LiH₂OBr [Cmcm], substitutional Se impurity at the Br site, 1/8 substitution | PW91 (remark: doubtful: it includes the strain energy of another functional's geometry) | energy of substitution: 2.67 eV
NiMn [R3̄m], (101̄0)-oriented surface, 6.3 Å slab | PBE (remark: doubtful: it includes the strain energy of another functional's geometry) | surface formation energy: 3.09 J/m^2
HfWN₂ [P6̄m2] | LAK (remark: doubtful: it includes the strain energy of another functional's geometry) | E_form: -0.94 eV/atom
HfMoC₂ [P3̄m1] | PBE | mean density of states in a window of roughly ±0.4 eV centred on EF: 0.410 states/eV per atom
Li₂BiNbO₆ [R3̄], (112̄0)-oriented surface, 7.7 Å slab | LDA | surface formation energy: 1.33 J/m^2
TiMo₂ [P2₁/m], (010)-oriented surface, 11.0 Å slab | PBEsol | E_vac − EF: 4.56 eV
In₃Al₃AsP₂Bi₃ [Cm] | r²SCAN+rVV10 | transverse wave speed cT in a polycrystalline solid: 2.171 km/s | θD from the mean sound velocity: 235.0 K
Sn₅SiGe₆ [P31m], neutral Sn vacancy (site 2 of 2), supercell of 36 atoms | revTPSS | calculated occupied-unoccupied gap: 0.000 eV
TiNbGe₂Si₂ [C2], (100)-oriented surface, 4.3 Å slab | PBEsol (remark: doubtful: it includes the strain energy of another functional's geometry) | surface formation energy: 1.59 J/m^2
theta-Al2O3 [C2/m], neutral Li interstitial, 30-atom cell, Al-rich | r²SCAN+D3(BJ)-ATM (remark: doubtful: it includes the strain energy of another functional's geometry) | energy of formation: 3.33 eV
ordered Hf₀.₅Ti₀.₅O₂ [Pmc2₁] | HSE06 | calculated largest energy gap near the Fermi level: 4.306 eV | calculated occupied-unoccupied gap: 4.306 eV [lab value: Hf0.5Ti0.5O2 (orthorhombic, Pbcn): optical gap 3.42 eV (film, annealed, indirect allowed transition, XPS Hf:Ti 0.38:0.62, optical absorption)]
HfZrAs4 [Pmn21], (100) surface, 3.6 Å film | LDA | calculated energy gap: 0.00 eV
ordered PtCd₀.₅Zn₀.₅, slab cut parallel to the (110) plane, ≈8 Å thick, Cd → In substitution at the outermost Cd sites | PBEsol | E_vac − EF: 4.67 eV
GaAlO₃ [R3c], (112̄0)-oriented surface, 7.4 Å slab | HSE06@PBE | calculated minimum direct band gap: 3.795 eV [lab value: GaAlO3 (alloy, R-3c): band gap 6.45 eV (film, XPS energy-loss onset)]
Cs₃TlPb₄Br₁₂ [Pm] | PBE | mean separation ⟨d⟩ between cesium and its 9 closest neighbors: 3.842 Å | mean separation ⟨d⟩ between thallium and its 9 closest neighbors: 3.711 Å
ZrVN2 [R-3m], (10-10) surface, 3.6 Å film | r2SCAN | E_vac − EF: 3.70 eV
ZrTiN2 [P4/mmm], (110) surface, 11.0 Å film | PBEsol | mean density of states in a window of roughly ±0.2 eV centred on EF: 0.418 states/eV per atom
SrSi6 [Cmcm] | PBE (remark: doubtful: it includes the strain energy of another functional's geometry) | E_form: -0.08 eV/atom
CoNiSi2 [Pmc21], Ga substituting for Si (next to 4 Co, 2 Ni and 2 Si), 1 in 16 | PBEsol | mean density of states in a window of roughly ±0.4 eV centred on EF: 0.367 states/eV per atom
calcite-type gallium orthoborate, neutral B vacancy, 40-atom cell, chemical potentials of the pure elements | PET-OMat-S (machine-learned potential) | energy of formation: 10.21 eV
Pt₃PdSi₂ [C222], neutral Pt vacancy (site 3 of 3), 24-atom cell, chemical potentials of the pure elements | LDA (remark: doubtful: it includes the strain energy of another functional's geometry) | energy of formation: 2.35 eV
InAlO3 [R3c], Zn substituting for Al, 1 in 8 | PBE (remark: doubtful: it includes the strain energy of another functional's geometry) | energy of substitution: 5.68 eV
Ta₂PdS₆ [C2/m] | rev-vdW-DF2 | lattice parameter a: 11.84 Å | lattice constant b: 3.265 Å | unit-cell parameter c: 9.971 Å | density: 6.315 g cm⁻³ | nearest-neighbor distance averaged over all atoms: 2.411 Å | lattice parameter β (conventional cell): 115.7 degrees [lab value: a = 11.787, b = 3.272, c = 9.971 Å (diffraction, on the paper's own axes)]
Li2F [P-3m1], (11-20) surface, 4.3 Å film | PBE | mean density of states in a window of roughly ±0.2 eV centred on EF: 0.244 states/eV per atom